Computed values

Formula & Space group & Case & Functional & Remark & Result & experimental value \\
\hline
monoclinic NbLaBa$_2$O$_6$ & C2/m & - & LDA & - & volume 15.5 A^3/atom & volume = 15.61 Å³/atom (300 K, diffraction) \\
rhombohedral ordered AlP$_{0.2}$As$_{0.8}$ & R3m & - & PBEsol & - & minimum optical phonon frequency ω$_{min}$ at the Γ point (imaginary modes negative) 51.83 1/cm; mean κ$_{lat}$ (T = 300 K) 47.19 W m-1 K-1; lattice thermal conductivity perpendicular to the c axis at room temperature 52.72 W m-1 K-1; isotropic average of the lattice thermal conductivity tensor at room temperature in the absence of isotopic disorder 47.19 W m-1 K-1; polarization-averaged long-wavelength refractive index 3.041 & - \\
tetragonal GaTi$_2$ & I4/mmm & - & LDA & - & density of states within about 0.2 eV of the Fermi energy 0.683 states/eV per atom; average Fermi velocity 3.030 10⁵ m/s & - \\
trigonal NaKCsSb & P$\bar{3}$m1 & uniaxially strained by -4.5% along [11$\bar{2}$0], zero transverse strain & HSE06 & without LO-TO splitting & highest Γ-point phonon frequency 169 1/cm & - \\